DFT results

| Crystal | Symmetry | System | Functional | Remark | Result | measured |
|---|---|---|---|---|---|---|
| hcp Ru | P63/mmc | (10-10) surface, 14.0 Å film | GGA-PBEsol | - | work function 4.92 eV | work function 4.6 eV (single crystal, (10-10) face, recommended from several methods) |
| r-boron nitride | R3m | - | HSE | - | calculated band gap 5.39 eV | optical gap 5.95 eV (3-layer polytype, 8 K, micro-photoluminescence) |
| VSeO4 | P2_1/c | neutral Se vacancy, 48-atom cell | r2SCAN+D3(BJ) | - | calculated widest gap near the Fermi level 0.982 eV; calculated gap between filled and empty levels 0.175 eV | - |
| InGa3PAs2Sb | Pm | - | GGA-PBEsol | - | volume 24.9 Å³/atom | - |
| LaYO3 | P3m1 | (11-20) surface, 5.7 Å film | HSE06@PBE | - | ionization potential 5.03 eV | - |
| AlGaO3 | R3c | (11-20) surface plane, 4.9 Å film | LDA | - | mean distance to the nearest neighbour 1.821 Å; distance between the film's outermost nuclei 4.201 Å; shortest distance between two atoms 1.743 Å | - |
| pyrite-type tin(IV) oxide | - | - | r2SCAN+rVV10 | - | calculated band gap 1.61 eV | SnO2 (P42/mnm): band gap 3.5 eV (n-type electrode) |
| ordered Zr0.5Hf0.5C | R-3m | (10-10) surface plane, 5.7 Å film | GGA-PBEsol | - | density of states within about 0.2 eV of the Fermi level 0.696 states/eV per atom | - |
| 2H-tungsten(IV) telluride | P6_3/mmc | 2D sheet, 3 layers | rev-vdW-DF2 | - | mean distance to the nearest neighbour 2.742 Å; height between the outermost atoms 17.79 Å; mean spacing of the layers 7.070 Å | - |
| YScAlN3 | P1 | neutral Y vacancy (site 2 of 2), 24-atom cell, from the pure elements | revTPSS | doubtful: it includes the strain energy of another functional's geometry | formation energy 8.23 eV | - |
| bcc indium metal | - | - | r²SCAN | - | density of states within about 0.2 eV of the Fermi level 0.455 states/eV per atom; mean Fermi velocity 15.39 10⁵ m/s | - |
| Zn5SSe2Te2 | R3m | - | SevenNet-0+D3(BJ) (machine-learned potential) | - | shear modulus (Hill average) 18.32 GPa; Young's modulus (Hill average) 49.94 GPa; elastic constant C11 91.25 GPa; elastic constant C12 50.11 GPa; elastic constant C13 41.74 GPa; elastic constant C33 97.74 GPa | - |
| ordered Sn0.5Ge0.5 | P6_3mc | (10-10) surface plane, 3.7 Å film, hydrogen-capped | LDA | doubtful: it includes the strain energy of another functional's geometry | surface energy relative to the bulk and H2 molecules 0.305 J/m² | - |
| MgZnNF | P-6m2 | (11-20) surface, 5.3 Å film | PBEsol+D3 | - | electron affinity 3.21 eV | - |
| ordered AlAs0.5P0.5 | P3m1 | (11-20) surface plane, 9.9 Å film | LDA | - | ionization potential 5.68 eV | - |
| beta-germanium(II) telluride | - | - | PET-OMAD-S (machine-learned potential) | - | volume 25.6 Å³/atom | volume 27.27 Å³/atom (diffraction) |
| LaScO3 | P63/mmc | (10-10) surface, 9.7 Å film | GGA-PBEsol | - | ionization potential 5.36 eV | - |
| TiNiSi2 | Pmmn | (001) surface, 9.7 Å film | r²SCAN | - | density of states within about 0.2 eV of the Fermi level 0.569 states/eV per atom | - |
| ordered Mg0.25Zn0.75O | R3m | (11-20) surface plane, 4.8 Å film | HSEsol | - | electron affinity 3.49 eV | - |
| BiInSb2Te6 | Imm2 | neutral Te vacancy (site 5 of 6), 30-atom cell, from the pure elements | GGA-PBE | - | formation energy 1.21 eV | - |
| yttrium(III) phosphide | Fm-3m | (001) surface plane, 14.0 Å film | PET-OMat-S (machine-learned potential) | - | surface energy 0.72 J/m2 | - |
| WSSe | Cm | sheet, 2 layers | PBE+D3(BJ) | doubtful | electron affinity 3.32 eV | - |
| CuCl | P42/ncm | - | PBE+D3(BJ) | - | lattice constant a 3.865 Å; lattice constant c 11.29 Å; density 3.898 g/cm³; mean distance to the nearest neighbour 2.161 Å; mean spacing of the layers 5.646 Å | CuCl (cubic, F-43m): density 4.14 g/cm³ (298 K) |
| ScInN2 | R-3m | (10-10) surface, 4.7 Å film | LDA | doubtful: it includes the strain energy of another functional's geometry | surface energy 2.76 J/m2 | - |
| Mg2STe | P3m1 | - | vdW-DF-cx | - | calculated band gap 1.63 eV | - |
| tantalum disulphide | R-3m | 2D sheet, 1 layer | WC | - | density of states within about 0.2 eV of the Fermi level 0.494 states/eV per atom | - |
| Nb3Al8 | C2/m | - | GGA-PBEsol | doubtful: it includes the strain energy of another functional's geometry | formation energy -0.35 eV/atom | - |
| Ga3Al3As3Sb2P | P31m | - | LDA | - | Vickers hardness (empirical estimate) 6.131 GPa; longitudinal speed of sound in a polycrystal 5.173 km/s; transverse speed of sound in a polycrystal 2.960 km/s; elastic Debye temperature 341.5 K | - |
| TiTaWMo | Cmm2 | (010) surface plane, 6.8 Å film | GGA-PBE | - | density of states within about 0.2 eV of the Fermi level 1.228 states/eV per atom | - |
| Hf3Ni2Si3 | Cmcm | - | LDA | - | density of states within about 0.4 eV of the Fermi level 0.484 states/eV per atom | - |
| LiCu3Al4O8 | C2 | - | GGA-PBEsol | - | lattice constant a 7.449 Å; lattice constant b 7.562 Å; lattice constant c 6.394 Å | - |
| fergusonite yttrium orthoniobate | - | - | GLLB-SC | - | calculated smallest direct gap 6.321 eV | optical gap 4.4 eV (luminescence excitation spectrum) |